{"compound": "(11-20)-oriented PtNiO2 surface", "space_group": "R-3m, No. 166", "system": "7.1-Å-thick slab", "method": "PBEsol", "remark": "not the ground state", "surface energy [J/m^2]": 1.3}
{"compound": "Pt2Te", "space_group": "P63/mmc, No. 194", "method": "rVV10", "volume per atom [A^3/atom]": 21}
{"compound": "AgP3O8", "space_group": "C2/m", "system": "Cu substituting for Ag, 1 in 4", "method": "PBEsol", "calculated max. energy gap near EF [eV]": 2.070, "calculated HOMO-LUMO energy gap ΔEHL [eV]": 2.070}
{"compound": "LaYSc2O6", "space_group": "Pmn21, No. 31", "system": "neutral antisite scandium on the yttrium sublattice (Sc_{Y}), vs. pure elements, 40 atoms/cell", "method": "HSE06", "formation energy E_f [eV]": 0.8}
{"compound": "Mg5PbGe6O18", "space_group": "P1", "system": "close pair", "method": "PET-OMat-S (machine-learned potential)", "pair association energy (negative favors association) [eV]": -0.978}
{"compound": "CoAlSi", "space_group": "P21/m, No. 11", "method": "HSE06", "average DOS within approximately ±0.4 eV of the Fermi level [states/eV per atom]": 0.325}
{"compound": "Sr12SiGe3O4", "space_group": "Pm, No. 6", "method": "PBEsol", "energy relative to the composition-weighted average of Sr3SiO and Sr3GeO in their Pnma forms [meV atom⁻¹]": 0.007}
{"compound": "RhPt3Al4", "space_group": "R3, No. 146", "system": "palladium atom occupying a platinum lattice site (Pd_{Pt}), 1 of 12 replaced", "method": "PBEsol", "average DOS within approximately ±0.4 eV of the Fermi level [states/eV per atom]": 0.412}
{"compound": "LiInF3", "system": "(001) surface slab, ca. 13 Å thick, in the ordered crystal's own setting, outermost In sites occupied by Tl", "method": "HSE06", "remark": "doubtful: this k-mesh is coarse for a metal", "work function φ [eV]": 6.3}
{"compound": "Ti4Nb3", "space_group": "P21/m", "system": "neutral Ti-on-Nb antisite (site 1 of 3), 28-atom cell, Nb-rich", "method": "r2SCAN", "formation energy E_f [eV]": 0.0}
{"compound": "A15 Cr3Rh", "method": "r2SCAN", "average DOS within approximately ±0.4 eV of the Fermi level [states/eV per atom]": 1.373}
{"compound": "rhombohedral silver fulminate (AgNCO)", "system": "phosphorus atom occupying a carbon lattice site (P_{C}), 1 of 6 replaced", "method": "PBEsol", "length of lattice vector c [Å]": 5.740, "mean distance between the dopant and the closest atom [Å]": 1.564, "volume change per atom [%]": 7.100}
{"compound": "NbMoS2Se2", "space_group": "Pm, No. 6", "method": "HSE06+D3(BJ)", "average DOS within approximately ±0.4 eV of the Fermi level [states/eV per atom]": 0.251}
{"compound": "Mg2AuAg", "system": "(110) surface slab, ~9 Å thick, outermost Ag replaced by Cd", "method": "rev-vdW-DF2", "remark": "doubtful: the k-mesh, or the interpolation on it, may be too coarse", "work function φ [eV]": 4.3}
{"compound": "(010)-oriented ordered BaSe0.5Te0.5 surface", "space_group": "Pmmn, No. 59", "system": "13.5-Å-thick slab", "method": "SCAN+rVV10", "calculated electronic band gap [eV]": 2.0}
{"compound": "Ba2InSbSe5", "space_group": "P21, No. 4", "method": "r2SCAN", "calculated max. energy gap near EF [eV]": 1.079, "calculated HOMO-LUMO energy gap ΔEHL [eV]": 1.079, "lab value": "Ba2InSbSe5 (Cmc21): band gap = 1.92 eV (powder)"}
{"compound": "La3Y2LuO9", "space_group": "P3m1, No. 156", "method": "HSE06", "length of lattice vector a [Å]": 6.105, "length of lattice vector c [Å]": 9.428}
{"compound": "(010)-oriented NbCoB2 surface", "space_group": "Pnma, No. 62", "system": "4.7-Å-thick slab", "method": "PBEsol", "average DOS within approximately ±0.2 eV of the Fermi level [states/eV per atom]": 0.836}
{"compound": "Pb5CdSe3Te3", "space_group": "Pmm2, No. 25", "system": "antimony atom occupying a lead lattice site (Sb_{Pb}) (site 3 of 5), 1 of 10 replaced", "method": "LDA", "calculated max. energy gap near EF [eV]": 0.324, "calculated HOMO-LUMO energy gap ΔEHL [eV]": 0.000}
{"compound": "h-LiMnBO3", "system": "zinc atom occupying a lithium lattice site (Zn_{Li}), 1 of 6 replaced", "method": "BEEF-vdW", "remark": "not the ground state; doubtful: the moment doesn't fit the electron count, so bands are partly filled on this k-mesh", "total spin magnetic moment of the cell [μB]": 29.5, "maximum atom-resolved spin moment [μB]": 4.435}
{"compound": "Ti5Rh3", "space_group": "P63/mcm", "system": "neutral Rh vacancy, 32-atom cell", "method": "optB88-vdW", "average DOS within approximately ±0.4 eV of the Fermi level [states/eV per atom]": 1.312}
{"compound": "Ti3VC2", "space_group": "P63/mmc, No. 194", "method": "LDA", "remark": "doubtful: the cell's symmetry or starting geometry may have kept it from a lower structure", "average DOS within approximately ±0.4 eV of the Fermi level [states/eV per atom]": 0.758}
{"compound": "Sc2Ir6B", "space_group": "Fm-3m", "method": "HSE06", "remark": "doubtful", "average DOS within approximately ±0.4 eV of the Fermi level [states/eV per atom]": 0.303}
{"compound": "(100)-oriented CoNiCu surface", "space_group": "P4/nmm, No. 129", "system": "3.7-Å-thick slab", "method": "PBEsol+DMFT", "largest long-lived d-shell local moment in the paramagnetic state [μB]": 1.388, "instantaneous d-shell moment (maximum over sites) [μB]": 1.797, "ratio of the quasiparticle effective mass to the band mass": 3.335}